HSE06 hybrid DFT gives tetragonal AgAsGa₂Se₂ (I-4m2) a volume of 24.4 Å³ per atom. MACE-MPA-0 (machine-learned potential) predicts that trigonal ordered Zn₀.₇₅Cd₀.₂₅As₂ (P-3m1) has a volume of 20.6 Å³ per atom. GFN1-xTB (tight binding) predicts that In4GaP4Sb (Imm2) (at 1.5 GPa) has a volume of 26.2 Å³ per atom. PET-OMat-S (machine-learned potential) predicts that orthorhombic B₄VZr (Immm) has a volume of 9.2 Å³ per atom. DFT (PBEsol) gives rhombohedral LuNaS₂ (R-3m) a volume of 21.1 Å³ per atom. In the lab, it shows a volume of 21.69 Å³/atom (300 K, diffraction). HSE12 gives rhombohedral Ni₂PdSn₄ (R-3m) (external pressure of 12 GPa) a volume of 17.3 Å³ per atom. PET-OMat-S (machine-learned potential) predicts that rhombohedral Rh (R-3m) has a volume of 14.1 Å³ per atom. In experiments on Rh (Fm-3m), the volume is 13.75 Å³/atom (diffraction). PET-OMat-S (machine-learned potential) gives rhombohedral Cl₆In₂Pb (R3) a volume of 32.3 Å³ per atom.